Calculated properties

orthorhombic ordered In<sub>0.8</sub>Al<sub>0.2</sub>Sb (Imm2, #44), on the lattice of Ga4AlSb5 | DFT (PBE) | directionally averaged hole effective mass (harmonic mean) 0.099 m₀
Au (Fm-3m) | WC | density of electronic states g(E) within roughly 0.2 eV on either side of the Fermi level 0.279 states/eV per atom | mean Fermi velocity ⟨v<sub>F</sub>⟩ 13.67 10⁵ m/s | G<sub>H</sub> 26.20 GPa | Young's modulus (Voigt–Reuss–Hill average) 74.69 GPa | single-crystal elastic constant C11 180.8 GPa | single-crystal elastic constant C12 159.6 GPa; vs lab value: shear modulus 27 GPa (fcc), Young's modulus 77 GPa (298 K, commercial purity), C11 187 GPa (fcc, single crystal), C12 157 GPa (fcc)
TaSnS<sub>3</sub>Se, atomically thin sheet, +2% biaxial strain in its plane | PW91 (remark: doubtful) | work function φ 5.56 eV
tetragonal Co<sub>2</sub>NiSi<sub>6</sub> (I4/mmm, #139), -1% biaxial strain in the (001) plane | DFT (PBEsol) | volume 12.5 Å^3/atom
cubic RbFe<sub>2</sub>O<sub>6</sub> (Fd-3m, #227) | RPBE | magnetic moment 0.77 μB/atom
C54 TiSi<sub>2</sub>, at 7.5 GPa | DFT (r2SCAN) | a-axis lattice constant 4.708 Å | lattice constant b 8.085 Å | cell length c 8.418 Å | density 4.313 g/cm3 | mean nearest-neighbor separation 2.496 Å | minimum first-shell distance around Ti 2.512 Å; vs lab value: TiSi2 (Fddd): a = 4.8, b = 8.268, c = 8.552 Å (diffraction, on the paper's own axes); TiSi2 (orthorhombic, Fddd) at ambient pressure: density 4 g/cm³
monoclinic HfZrTi<sub>2</sub>O<sub>8</sub> (P2, #3), +1% uniaxial strain along [010] | DFT (PBEsol) | directionally averaged hole effective mass (harmonic mean) 1.558 m₀ | strain energy E<sub>s</sub> 0.408 meV/atom | σ (uniaxial, tension positive) 1.386 GPa
rhombohedral InGaZnO<sub>4</sub> (R3m, #160), +1.5% biaxial strain in the (0001) plane | PBE+D3(BJ) | computed smallest valence-to-conduction band gap at the same k-point 1.070 eV; vs lab value: unstrained InGaZnO4 (R-3m): band gap 3.5 eV (single crystal)
Si2CGe (P3m1) | DFT (PBEsol) | formation enthalpy 0.35 eV per atom
monoclinic Pb<sub>2</sub>ZrTiO<sub>6</sub> (Cm, #8) | MACE-MPA-0+D3(BJ) (machine-learned potential) | volume 14.0 Å^3/atom
tetragonal VWO<sub>5</sub> (I4mm, #107) | DFT (PBE) | formation enthalpy -2.14 eV per atom
orthorhombic FePt<sub>3</sub>B<sub>2</sub> (Fmm2, #42) | DFT (LDA) | magnetic moment 0.42 μB/atom
cubic Zn<sub>3</sub>Sb<sub>2</sub> (Pn-3m, #224) | AM05 (remark: doubtful) | density of electronic states g(E) within roughly 0.2 eV on either side of the Fermi level 0.298 states/eV per atom
monoclinic ordered In<sub>0.75</sub>Al<sub>0.25</sub>Sb (Cm, #8), +2% biaxial strain in the (010) plane | DFT (r2SCAN) | volume 34.6 Å^3/atom
hcp La (P6<sub>3</sub>/mmc, #194) | DFT (LDA) | density of electronic states g(E) within roughly 0.2 eV on either side of the Fermi level 1.673 states/eV per atom | mean Fermi velocity ⟨v<sub>F</sub>⟩ 3.992 10⁵ m/s
trigonal Mg<sub>3</sub>Zn<sub>3</sub>STe<sub>5</sub> (P3m1, #156) | hybrid DFT (HSE06) | computed VBM–CBM gap 2.18 eV